Computed values

According to PBEsol, Hf2GeSiO8 in I-4 has a theoretical density of 8.184 g/cm3, an average nearest-neighbor distance of 1.786 angstrom, a unit-cell parameter a of 4.779 angstrom, a c-axis lattice parameter of 10.41 angstrom and a mean nearest-neighbour (NN) distance of hafnium for a coordination number of 4 of 2.118 angstrom. At the PBEsol level, HfNbVTiSi8 in Cm (superlattice period 1 + 1) shows a mean nearest-neighbour (NN) distance of niobium for a coordination number of 10 of 2.678 angstrom and a mean nearest-neighbour (NN) distance of vanadium for a coordination number of 10 of 2.622 angstrom. At the WC level, Zr2TaNbN4 in P21/m (superlattice period 2 + 2) shows an electronic density of states near the Fermi level (within about 0.4 eV) of 0.349 states/eV per atom. At the PBE level, Pt2S2SeTe in Pm (remark: doubtful: it includes the strain energy of another functional's geometry) shows an E_f of -0.30 eV per atom. According to PET-OMat-S (machine-learned potential), CoNiCu2 in P4mm has a bulk modulus B0 of 166 GPa. At the LDA level, NbCrAlC in P63mc shows a mean atomic volume of 12.4 A^3/atom. At the PET-OMat-S (machine-learned potential) level, Ti4P2IBr in P-6m2 (2 + 2 superlattice) shows a mean atomic volume of 18.1 A^3/atom. According to GFN1-xTB (tight binding), AlGaAs2 in P3m1 (superlattice period 2 + 2) has a shear modulus (VRH average) of 29.26 GPa and a VRH Young's modulus of 75.73 GPa. At the LAK level, KInOSe in Pmm2 shows an electronic density of states near the Fermi level (within about 0.4 eV) of 0.076 states/eV per atom. At the GFN1-xTB (tight binding) level, SiC in P-6m2 shows a mean atomic volume of 16.0 A^3/atom. As measured, SiC (24-layer polytype, R3m) has a volume of 10.37 Å³/atom (diffraction). At the PBE level, FePtPdNi in Pmmm shows a theoretical energy gap of 0.00 eV. At the PBE level, RbNbO3 in P4mm (remark: doubtful) shows a me* of 0.50 m0. According to rev-vdW-DF2, a 2D form of MoTe2 (untwisted bilayer, Te facing a hollow of the other layer) (remark: doubtful) has an electron affinity of 4.02 eV. At the PET-OMat-S+D3(BJ) (machine-learned potential) level, a 2D form of ZrS2 (two stacked monolayers, same orientation, sulfur above deeper-lying sulfur) shows an interlayer binding energy Eb of the two sheets of 0.393 J/m². According to PBEsol, cubic perovskite BaGeO3 has a theoretical density of 7.083 g/cm3, an average nearest-neighbor distance of 2.125 angstrom, a unit-cell parameter a of 3.925 angstrom and a mean nearest-neighbour (NN) distance of germanium for a coordination number of 6 of 1.963 angstrom. As measured, BaGeO3 (hexagonal) has a density of 4.73 g/cm³. According to PET-OMAD-S (machine-learned potential), RbKCl2 in P4/mmm (superlattice period 1 + 1) has a bulk modulus B0 of 20 GPa. When K0.5Rb0.5Cl (alloy, rock salt, Fm-3m) is measured, the bulk modulus is 16.9 GPa (300 K, adiabatic, from single-crystal constants, resonance). At the PBEsol level, SnSb in P6/mmm (superlattice period 1 + 1) shows a theoretical energy gap of 0.00 eV. Experimentally, SnSb (alloy, R-3m) has a band gap of 0 eV (metallic, no gap). At the AM05 level, MoWGe2Si2 in P4mm (superlattice period 1 + 1) (remark: doubtful: it includes the strain energy of another functional's geometry) shows an E_f of -0.33 eV per atom. According to optB88-vdW, a 2D form of CaCl2 (180°-twisted bilayer, Cl-on-Cl stacking) has a valence band maximum below the vacuum level of 8.17 eV. According to optB88-vdW, a 2D form of SnS2 (parallel bilayer, S-on-S stacking) has a valence band maximum below the vacuum level of 6.99 eV. At the rev-vdW-DF2 level, a 2D form of WSe2 (untwisted bilayer, Se facing a hollow of the other layer) shows an electron affinity of 3.83 eV. At the r2SCAN+D3(BJ) level, a 2D form of InGaSe2 (bilayer, 0° twist, Se atop In) (remark: doubtful) shows an electron affinity of 4.65 eV. According to PET-OMAD-S (machine-learned potential), cubic perovskite CsCdBr3 in Pm-3m has an E_f of -1.36 eV per atom. Measurements on CsCdBr3 (P63/mmc) find a formation enthalpy of -743 kJ/mol (powder, 298.1 K, solution calorimetry). According to PET-OMat-S (machine-learned potential), Ta2Nb2CN2 in Pmm2 (superlattice period 2 + 2) has an E_f of -0.84 eV per atom.